{"compound": "Pb2Sn2I7Br", "system": "free-standing 2D crystal, strained +4% along both in-plane axes", "method": "PBE", "remark": "doubtful", "CBM depth below vacuum [eV]": 4.3}
{"compound": "LiF", "space_group": "Fm-3m", "method": "HSE06", "calculated direct band gap [eV]": 11.56, "experiment": "band gap 14.0 eV (rock-salt, approximate)"}
{"compound": "CaHgOS", "space_group": "P6_3mc", "system": "biaxial ε∥ = +0.8%, (0001) plane", "method": "LDA", "calculated energy gap [eV]": 0.7}
{"compound": "barium strontium zinc oxide BaSr2Zn3O6", "space_group": "C2", "method": "revPBE", "lowest optical phonon frequency at Γ (imaginary shown as negative) [cm^-1]": 64.19}
{"compound": "Pb2MgSSe2", "space_group": "Immm", "method": "r2SCAN", "calculated energy gap [eV]": 0.9}
{"compound": "L12 LaSn3", "space_group": "Pm-3m", "method": "PBE+D3", "remark": "doubtful", "DOS near EF (about ±0.2 eV) [states/eV per atom]": 0.590, "⟨vF⟩ [10⁵ m/s]": 5.639}
{"compound": "brookite (TiO2)", "system": "biaxial ε∥ = +2.4%, (001) plane", "method": "LDA", "average volume per atom [A^3/atom]": 11, "experiment": "unstrained TiO2 (Pbca): volume 10.72 Å³/atom (diffraction)"}
{"compound": "magnesium titanium tin oxide Mg2TiSnO6", "space_group": "R3", "method": "MACE-MPA-0 (machine-learned potential)", "shear modulus (VRH average) [GPa]": 75.30, "VRH-averaged elastic modulus E [GPa]": 194.1, "elastic stiffness coefficient c11 [GPa]": 286.8, "elastic stiffness coefficient c12 [GPa]": 124.5, "elastic stiffness coefficient c13 [GPa]": 83.04, "elastic stiffness coefficient c33 [GPa]": 239.0}
{"compound": "ordered Cd0.5Hg0.5Br2", "system": "free-standing 2D crystal", "method": "PBE", "unit cell dimension a [Å]": 4.096, "length of lattice vector b [Å]": 7.112, "average nearest-neighbor distance [Å]": 2.834, "distance between the outermost atomic planes [Å]": 3.172, "minimum distance from Br to its nearest neighbors [Å]": 2.828, "longest center-to-vertex distance in the Br coordination polyhedron [Å]": 2.880}
{"compound": "antiperovskite Cr3PtN", "system": "magnetic ordering: ferromagnetic", "method": "PBE", "DOS near EF (about ±0.4 eV) [states/eV per atom]": 1.272, "spin polarization near the Fermi level [%]": 3.27, "largest on-site spin moment [μ_B]": 0.430}
{"compound": "CoNiGeSi", "space_group": "Pmc2_1", "system": "-0.75% strain applied along the [010] axis", "method": "PBEsol", "unit cell dimension a [Å]": 3.239, "length of lattice vector b [Å]": 5.777, "c [Å]": 5.227, "theoretical density [g/cm^3]": 7.413, "average nearest-neighbor distance [Å]": 2.281, "minimum distance from Ni to its nearest neighbors [Å]": 2.268}
{"compound": "Pb2Si3C3Sn2", "space_group": "P3m1", "method": "rev-vdW-DF2", "DOS near EF (about ±0.2 eV) [states/eV per atom]": 0.323}
{"compound": "ordered Hg0.5Zn0.5Se", "space_group": "P6_3mc", "method": "PET-MAD-S 1.6 (machine-learned potential)", "shear modulus (VRH average) [GPa]": 19.29, "VRH-averaged elastic modulus E [GPa]": 51.51, "elastic stiffness coefficient c11 [GPa]": 74.60, "elastic stiffness coefficient c12 [GPa]": 39.95, "elastic stiffness coefficient c13 [GPa]": 34.52, "elastic stiffness coefficient c33 [GPa]": 104.7}
{"compound": "ordered Cd0.5Zn0.5Se", "space_group": "R3m", "method": "RPBE", "average volume per atom [A^3/atom]": 28}
{"compound": "CdHfSi2O7", "space_group": "C2", "system": "(100)-plane biaxial strain: -2.4%, cell clamped out of plane", "method": "PBEsol", "directional harmonic mean hole mass ⟨1/mh*⟩⁻¹ [m_0]": 1.701, "average in-plane stress (σxx + σyy)/2 (tensile > 0) [GPa]": -8.687}
{"compound": "4H-BaRuO3", "system": "biaxial ε∥ = +3%, (0001) plane", "method": "PBEsol", "average volume per atom [A^3/atom]": 14, "experiment": "unstrained BaRuO3 (R-3m): volume 13.78 Å³/atom (diffraction)"}